Simulation summary

According to MS-B86bl, tetragonal Cu4 S4 Zr1 (I4̄2m) ((110)-plane biaxial strain: -0.8%) has a calculated band gap of 1.80 eV.

At the r2SCAN level, HfAu6Ga (P4/mmm) shows a calculated band gap of 0.00 eV.

According to HSE06, monoclinic Ba4 Ca1 S2 Se3 (Cm) (at the lattice parameters of CaPb₄Se₃S₂) has a calculated band gap of 2.44 eV.

According to TPSS, rhombohedral Al2 B2 Ga1 Sb5 (R3m) has a calculated band gap of 0.00 eV.

According to HSE06, monoclinic Ga1 S1 Se1 Tl1 (C2/m) ([100] axis strained uniaxially by -1.5%) has a calculated band gap of 0.89 eV.

At the rSCAN level, delafossite PtCoO₂ shows a calculated band gap of 0.00 eV. Measurements on it find a band gap of 0 eV (delafossite 3R, metallic, no gap).

According to r2SCAN0, rhombohedral Al1 B2 Ga1 O7 Sr1 (R3) has a calculated band gap of 7.22 eV.

According to TM, orthorhombic Al3 Co1 Fe5 Si3 (Imm2) has a calculated band gap of 0.00 eV.

At the BEEF-vdW level, Ga3SbNAs3 (Amm2) (on the lattice of Ga3AlNAs3) shows a calculated band gap of 0.00 eV.

At the B1WC level, monoclinic As1 Co1 O4 (C2/m) (at 2 GPa) shows a calculated band gap of 3.47 eV.

According to r2SCAN, orthorhombic Al2 B4 N3 P3 (C222) has a calculated band gap of 0.61 eV.

According to LDA, orthorhombic AgCNS ((001)-plane biaxial strain: -1%) has a calculated band gap of 2.01 eV. In experiments on AgCNS (C2/c), the band gap is 3.4 eV (powder, nanostructure, diffuse reflectance).